Simulation summary

Q: What does DFT-LDA give for MnNiZn2 (P4/mmm)?
A: The magnetic moment is 0.6 μB/atom.

Task: estimate the LDA+U result for ilmenite-type cobalt titanate.
Answer: magnetic moment 0.6 μB/atom

Task: estimate the DFT-LDA result for a freestanding sheet of trigonal MnI$_{2}$ (manganese(II) iodide) (P$\bar{3}$m1) (3 layers) (remark: not the ground state).
Answer: magnetic moment 1.7 μB/atom

Q: What does SCAN give for monoclinic NiCo$_{3}$SiGe (Pm)?
A: The magnetic moment is 0.4 μB/atom.

Q: What does r2SCAN meta-GGA give for tetragonal NiCoFe (I4mm)?
A: The magnetic moment is 1.8 μB/atom.
In the lab, Fe0.3333Co0.3333Ni0.3333 (alloy, Fm-3m) shows a saturation moment per atom of 1.7 μB (5 K, SQUID magnetometry).

Q: What does DFT (PBE) give for tetragonal Ni$_{6}$Pt$_{2}$Co$_{6}$FeMn (I$\bar{4}$2m)?
A: The magnetic moment is 1.2 μB/atom.

Task: estimate the DFT (PBE) result for rhombohedral chromium tribromide.
Answer: magnetic moment 0.8 μB/atom
In the lab, it shows a saturation moment per atom of 0.75 μB.

Q: What does PBE+D3(BJ) give for a freestanding sheet of orthorhombic Mn$_{2}$CrO$_{6}$ (Cmce) (2 layers)?
A: The magnetic moment is 0.9 μB/atom.